First-principles data

When rock salt KBr (Fm-3m) is calculated with HSE06 (remark: without LO-TO splitting), the highest Γ-point phonon frequency is 105 cm-1. Experiment gives KBr (Fm-3m) a highest zone-centre phonon of 115 cm⁻¹ (film, far-infrared transmission).